Q: What does PET-OMat-S (machine-learned potential) give for NiAuS2 (P2/c, No. 13)?
A: The V/N is 17.4 A^3/atom.

When unstrained Pb (Fm-3m) is measured, the volume is 30.32 Å³/atom (diffraction).
Q: What does DFT (PBEsol) give for body-centered cubic Pb (+1% uniaxial strain along [001])?
A: The V/N is 29.7 A^3/atom.

Q: What does DFT (PBEsol) give for Ir2Nb (C2/m, No. 12)?
A: The V/N is 15.1 A^3/atom.

Q: What does PET-OMAD-S (machine-learned potential) give for B2In3N4P (I-4m2, No. 119)?
A: The V/N is 12.6 A^3/atom.

Task: estimate the r2SCAN meta-GGA result for HfAc2N2S2 (I4/mmm, No. 139) (+3% uniaxial strain along [001]).
Answer: V/N 20.6 A^3/atom

When unstrained P (Cmce) is measured, the volume is 19.03 Å³/atom (293 K, diffraction).
Q: What does r2SCAN+D3(BJ) give for P (R-3m) (-1.2% uniaxial strain along [0001])?
A: The V/N is 25.4 A^3/atom.

Task: estimate the r2SCAN+rVV10 result for SnS2O8 (C2/m, No. 12) (at 3 GPa).
Answer: V/N 11.5 A^3/atom

Task: estimate the DFT (PBEsol) result for HfSi5C3Ge3 (P3m1, No. 156).
Answer: V/N 14.8 A^3/atom

Q: What does HSE06 hybrid DFT give for TaGaSrO5 (C2/c, No. 15) (-1.5% uniaxial strain along [010])?
A: The V/N is 13.7 A^3/atom.

Task: estimate the r2SCAN+rVV10 result for Zn2Sn2TeSSe2 (P3m1, No. 156) (at 4 GPa).
Answer: V/N 24.9 A^3/atom

Q: What does DFT-LDA give for Ga2SeTe2 (R-3m, No. 166)?
A: The V/N is 23.5 A^3/atom.

Task: estimate the r2SCAN meta-GGA result for Ti10ON (P-1, No. 2) (+1% uniaxial strain along [001]).
Answer: V/N 15.0 A^3/atom

Q: What does r2SCAN+D3(BJ) give for C20H16Cl4Cu4P4 (P-1, No. 2)?
A: The V/N is 12.3 A^3/atom.

Task: estimate the SevenNet-l3i5+D3(BJ) (machine-learned potential) result for Ta3SBr7 (Cm).
Answer: V/N 24.7 A^3/atom

Task: estimate the AM05 result for AlLaSe2 (Cm, No. 8) (at 6 GPa).
Answer: V/N 22.1 A^3/atom

Q: What does r2SCAN meta-GGA give for PdPt5Ta4 (P4/mmm, No. 123)?
A: The V/N is 16.0 A^3/atom.